DFT results

## HgCdMgTe₃ [#115]
r²SCAN results
orientationally averaged effective hole mass (harmonic average): 0.239 m₀

## I [#13]
LDA results
remark: without LO-TO splitting
highest optical phonon frequency at Γ: 153 cm^-1
measured: I (Cmce): highest zone-centre phonon 189.3 cm⁻¹ (Raman spectroscopy)

## NbAlO₄ [#119], +2% isotropic strain within the (001) plane
r²SCAN results
ΔE vs. the undeformed cell: 9.419 meV/atom
mean in-plane stress (negative in compression): 6.728 GPa

## Cu₂HfY₃ [#123]
r²SCAN results
density of states within about 0.2 eV of the Fermi energy: 0.812 states/eV per atom
direction-averaged Drude plasma frequency: 3.690 eV
unscreened plasma energy in the basal plane: 4.148 eV
c-axis Drude plasma frequency: 2.538 eV
orientationally averaged ρλ figure of merit: 15.29 10⁻¹⁶ Ω m²
basal-plane ρλ: 12.04 10⁻¹⁶ Ω m²

## RbKO [R-3m]
TPSS results
formation energy per atom: -0.96 eV/atom

## VZrHfN₂ [#160], lattice fixed to that of HfZrNbN₂
MS0 results
computed energy gap: 0.00 eV

## In₃AuBa [#107]
HSE results
formation energy per atom: -0.55 eV/atom

## Sn₃O₄ [#14], +2% uniaxial deformation along [001]
rVV10 results
computed energy gap: 2.02 eV
measured: Sn3O4 (P21/c): band gap 2.61 eV (nanostructure, diffuse reflectance)

## Cu₂InPSe₄ [#121]
HSE results
formation energy per atom: -0.20 eV/atom

## hexagonal GaTe [#194]
GW (G₀W₀@r2SCAN) results
computed energy gap: 1.33 eV
measured: GaTe (P63/mmc): smallest direct gap 1.45 eV (film, optical transmission)

## V4PdZn [P4/mmm], on the lattice of V4NiZn
HSE results
remark: without LO-TO splitting
highest optical phonon frequency at Γ: 353 cm^-1

## AlGa₂Ir₃ [#123], +0.75% isotropic strain within the (001) plane
LDA results
atomic volume: 13.5 Å^3/atom